Within r²SCAN+SOC, hexagonal intermetallic La2Cu3Ga6 (P-62m) is found to have a density of states within about 0.4 eV of the Fermi energy of 0.479 states/eV per atom.
Within HSE06 hybrid DFT, Si on the Pt site (site 3 of 3) in tetragonal platinous sulfide (PtS) (P4_2/m) (1 out of 16) is found to have a theoretical largest gap near EF of 0.404 eV and a theoretical energy gap between occupied and unoccupied states of 0.233 eV. Experiment gives PtS (tetragonal, B17, P42/mmc) a band gap of 0.64 eV (polycrystal, thermal gap, p-type).
Within GGA-PBEsol, the (010) surface of Mn2Fe2Co (Fmmm) (5.9 Å film) (remark: doubtful) is found to have a theoretical Eg of 0.00 eV.
Within r²SCAN+D3(BJ), Pb on the vanadium site (4-fold site) in β-divanadium pentoxide (P2_1/m) (1 out of 8) is found to have a theoretical largest gap near EF of 1.205 eV and a theoretical energy gap between occupied and unoccupied states of 1.205 eV. In experiments on undoped V2O5 (Pmmn), the optical gap is 2.31 eV (powder, diffuse reflectance).
tetragonal intermetallic PdNiAu6(100) surface (I4/mmm) (4.0 Å thick) was studied in r2SCAN meta-GGA (remark: doubtful), where its surface energy σ equals 1.22 J m⁻².
Within r2SCAN meta-GGA, cubic intermetallic Zr2MoRh(110) surface (Fm-3m) (4.6 Å thick) is found to have a mean nearest-neighbour distance of 2.676 Å, a distance between the top and bottom atomic planes of the slab of 2.234 Å and a shortest nearest-neighbor distance of 2.667 Å.
rhombohedral intermetallic Sc4Au2CuGa(11-20) surface (R-3m) (7.0 Å thick) was studied in GGA-PBEsol, where its density of states within about 0.2 eV of the Fermi energy equals 0.834 states/eV per atom.
Within PBEsol+D3, a sheet of In4S3Se3 (Pm) (1 layer) is found to have a theoretical minimum direct band gap of 0.623 eV.
Within GGA-PBEsol, monoclinic Al2YBiO6 (aluminum yttrium bismuth oxide) (Cm) is found to have a heat of formation of -2.71 eV/atom.
A thin (100)-oriented layer of InBiS2 (indium bismuth sulfide) (≈12-Å-thick layer with the outermost S substituted by Se, indices in the ordered crystal's lattice basis) was studied in GGA-PBEsol, where its density of states within about 0.2 eV of the Fermi energy equals 0.125 states/eV per atom.
Within r2SCAN meta-GGA, Nb on the Ti site in cubic TiOsRuSi (titanium osmium ruthenium silicide) (F-43m) (25% Nb doping) is found to have a lattice constant a of 6.017 Å, an average of the 8 shortest interatomic distances from the doping site of 2.624 Å and a per-atom volume change ΔV/V0 of 1.435 %.
Within optB88-vdW, Ga on the Ni site in monoclinic nickel(II) diselenite (NiSe2O5) (C2/c) (1 out of 4) (remark: doubtful: the moment doesn't fit the electron count, so bands are partly filled on this k-mesh) is found to have a net spin magnetization integrated over the cell of 1.374 μ_B and a largest local spin magnetic moment μ_spin of 1.472 μ_B.
Within PBEsol+D3(BJ), monoclinic SrBiO2Br(010) surface (P2_1/m) (8.5 Å thick) is found to have an ionization potential of 5.75 eV.
A neutral Co vacancy in ScIrCoB2 (I-4m2) (25-atom cell) was studied in AM05, where its density of states within about 0.4 eV of the Fermi energy equals 0.459 states/eV per atom.
monoclinic intermetallic Ti2Pd5(001) surface (C2/c) (7.1 Å thick) was studied in r2SCAN meta-GGA, where its electron work function equals 4.10 eV.
Within HSE06 hybrid DFT, neutral antisite Sn on the Si sublattice (site 4 of 15) in monoclinic ordered Sn0.0625Si0.9375 (Cm) (48-atom supercell, Sn-rich conditions) (remark: doubtful: it includes the strain energy of another functional's geometry) is found to have a ΔEf of 0.54 eV.
Within HSE06 hybrid DFT, the (110) surface of Ti8Ir2Ga (C2/m) (8.2 Å film) is found to have an electron work function of 3.46 eV.
cubic intermetallic CaAuAgIn(110) surface (F-43m) (4.9 Å thick) was studied in PET-OMAD-S (machine-learned potential), where its surface energy σ equals 0.61 J m⁻².
Within HSE06 hybrid DFT, the (001) surface of monoclinic ScBiO3 (scandium bismuth oxide) (P2_1/c) (15.0 Å thick) is found to have a theoretical minimum direct band gap of 4.122 eV.
Within r²SCAN+rVV10, tetragonal BaMnPF (P4/nmm) is found to have a net spin moment of 1.20 Bohr magnetons per atom.
Within TM, a neutral Ta interstitial in TaNb4VC3 (P3m1) (36-atom cell) is found to have a density of states within about 0.4 eV of the Fermi energy of 0.517 states/eV per atom.
monoclinic intermetallic Hf2Ni2Zn3 (C2/m) was studied in GGA-PBEsol, where its density of states within about 0.2 eV of the Fermi energy equals 0.561 states/eV per atom, its VRH shear modulus G equals 62.23 GPa, its VRH-averaged elastic modulus E equals 163.4 GPa, its Poisson's ratio (Voigt–Reuss–Hill average) equals 0.313, its aggregate compressional wave velocity VP equals 4.589 km/s and its polycrystalline shear wave velocity equals 2.394 km/s.
Within GGA-PBEsol, tetragonal BaPdGeSi2 (I4mm) is found to have a density of states within about 0.4 eV of the Fermi energy of 0.329 states/eV per atom.
Within r2SCAN meta-GGA, tetragonal intermetallic Fe4Co3Pd(110) surface (I4_1/amd) (4.1 Å thick) is found to have an electron work function of 4.66 eV.